1. YNi4Si (Cmmm): LDA energy of formation -0.67 eV per atom
2. Zr2PtS4Se2 (P3m1): MACE-MPA-0+D3(BJ) (machine-learned potential) lowest optical phonon at the zone centre (negative if imaginary) 20.65 cm⁻¹
3. dimagnesium silicate (Mg$_2$SiO$_4$) (P-3m1), +3% biaxial strain in the (0001) plane: PBEsol calculated band gap 4.40 eV [measured: unstrained Mg2SiO4 (forsterite, Pnma): band gap = 8.8 eV (298 K, approximate value)]
4. Nd$_2$Ni$_2$GeSi (P-6m2): r2SCAN+SOC net moment 1.14 μB per atom
5. InSbS$_4$ (P2/m), -1.5% uniaxial strain along [010]: HSE06+D3 (remark: without LO-TO splitting) top optical phonon 364 cm⁻¹
6. ZrNbGeS$_6$ (P3m1): r2SCAN+rVV10 lowest optical phonon at the zone centre (negative if imaginary) 27.45 cm⁻¹
7. HfTaWMo (Pmmm): r²SCAN (remark: without LO-TO splitting) top optical phonon 206 cm⁻¹
8. Na$_2$NiSnTe$_4$ (I-4): r²SCAN density 4.891 g/cm³, mean distance to the nearest neighbour 2.704 Å, lattice constant a 7.590 Å, lattice constant c 8.648 Å, mean distance from the Ni site to its 4 nearest neighbours 2.478 Å
9. BaScSn (P4/nmm): SevenNet-l3i5 (machine-learned potential) (remark: doubtful: it relaxed to a cell whose proportions differ from the given one's by over 8%) energy of formation -0.62 eV per atom
10. CsRbH4N2 (Pm), on the lattice of CsKH4N2: PBEsol calculated smallest direct gap 1.957 eV
11. Sc3Al4Ge2 (P-62m): SevenNet-l3i5 (machine-learned potential) (remark: without LO-TO splitting) top optical phonon 382 cm⁻¹
12. dicalcium cuprate (Ca$_2$CuO$_3$) (Immm), -3% uniaxial strain along [100]: PET-OMat-S (machine-learned potential) (remark: without LO-TO splitting) top optical phonon 618 cm⁻¹ [measured: unstrained Ca2CuO3 (Immm): highest zone-centre phonon = 670 cm⁻¹ (powder, FTIR transmission)]
13. CaPdO$_3$ (P6$_3$22): SCAN+rVV10 (remark: doubtful) hole mass (harmonic mean over directions) 3.048 m_e
14. ScInSb$_2$Te$_6$ (R3m), on the lattice of ScBiSb2Te6: rSCAN calculated band gap 0.00 eV
15. ZnCd$_2$ (Fm-3m): PBEsol (remark: doubtful) density of states within about 0.2 eV of the Fermi level 0.341 states/eV per atom, mean Fermi velocity 13.11 10⁵ m/s
16. ordered Hf$_{0.5}$Zr$_{0.5}$Ge (Pm): PBEsol volume 18.0 Å³ per atom
17. ScIrZn2 (I4/mmm): PET-OMAD-S (machine-learned potential) volume 14.8 Å³ per atom
18. Cs$_2$LiInF$_6$ (P-3m1): r2SCAN+D3(BJ) static permittivity 7.8
19. AuLiMoO4 (I-4): LDA (remark: doubtful: it relaxed to a cell whose proportions differ from the given one's by over 8%) volume 14.3 Å³ per atom
20. Mn3BiI3 (Pm), on the lattice of Zn3BiI3: LDA density of states within about 0.2 eV of the Fermi level 0.968 states/eV per atom, spin polarisation near the Fermi level -74.11 %, largest spin moment on one atom 4.238 μB
21. BiSO (I4/mmm): PBEsol volume 18.5 Å³ per atom
22. Au$_3$CuAg$_2$ (C2/m), -1.5% uniaxial strain along [010]: r²SCAN lattice constant a 9.183 Å, lattice constant b 3.901 Å, lattice constant c 5.808 Å, density 14.61 g/cm³, mean distance to the nearest neighbour 2.801 Å, shortest distance from Au to its first shell of neighbours 2.783 Å
23. Sr2PtAgN (P4/mmm): PBEsol (remark: doubtful) Drude plasma energy (mean over directions) 4.207 eV, Drude plasma energy (along c) 5.453 eV
24. Ba$_2$ZnO$_2$ClBr (I4mm): r2SCAN+D3(BJ)-ATM hole mass (harmonic mean over directions) 0.761 m_e